- hexagonal Si3P4 (space group P6_3/m), pressurized to 1 GPa: HSE06+D3(BJ) calculated band gap 0.63 eV
- orthorhombic InGa2AlSb4 (space group Pmm2), under biaxial strain of -2.4% in the (001) plane, other dimensions fixed: GGA-PBEsol calculated band gap 0.40 eV
- Zr2TiS3Se3, 2D sheet: GGA-PBEsol calculated band gap 0.19 eV
- orthorhombic La3FeAl2O9 (space group Cmmm): DFT-LDA calculated band gap 0.00 eV
- hexagonal WSSe (space group P-6m2): HSE calculated band gap 1.33 eV; vs observed: WSSe (P3m1): optical gap = 1.84 eV (film, 1 layer, photoluminescence band centre)
- pyrite-type iridium ditelluride: MS2 calculated band gap 0.00 eV; vs observed: IrTe2 (C2/m): band gap = 0 eV (a metal, no gap)
- rhombohedral InAlO3 (space group R-3c), in the YAlO3 lattice: HSE06@PBE calculated band gap 3.47 eV
- monoclinic GaAl3N4 (space group Cm): HSE03 calculated band gap 4.66 eV; vs observed: Al0.75Ga0.25N (alloy, wurtzite, P63mc): band gap = 5.25 eV (film, 300 K, deep-UV photoluminescence)